First-principles data

GGA-PBEsol run on rhombohedral KNbO3 [R3m, No. 160] finished: static ε_r = 44.8; vs expt.: KNbO3 (Amm2): static permittivity = 700 (293 K, approximate value)
r²SCAN run on Ge2In2O5 [P-3m1, No. 164] finished: conduction-band effective mass = 0.20 mₑ
PBE+U run on Gd3InO6 [R-3, No. 148] finished: lattice parameter a = 9.751 angstrom, c lattice constant = 11.29 angstrom
GGA-PBE run on MgO [Fm-3m], at 5 GPa finished: V/N = 9.3 A^3/atom; vs expt.: MgO (Fm-3m) at ambient pressure: volume = 9.31 Å³/atom (296 K, diffraction)
PET-OMat-S (machine-learned potential) run on PbSi4C5 [R3m] finished: bulk modulus = 169 GPa
GGA-PBE run on BiO5P [Cc, No. 9] finished: V/N = 14.8 A^3/atom
r²SCAN run on GaO6SbSr2 [P4/mmm, No. 123], same cell size and shape as Ba2GaSbO6 finished: stiffness matrix element C33 = 163.5 GPa, stiffness matrix element C44 = 82.97 GPa, Voigt-Reuss-Hill Poisson ratio ν_VRH = 0.208, longitudinal wave velocity of the polycrystalline aggregate = 6.221 km s⁻¹, aggregate shear-wave velocity V_S = 3.779 km s⁻¹, Debye temperature from elastic constants = 525.0 K
GW (G₀W₀@PBE) run on MoS2Se6W3 [Pm, No. 6], +4.5% axial strain in the [010] direction finished: calculated energy band gap = 1.11 eV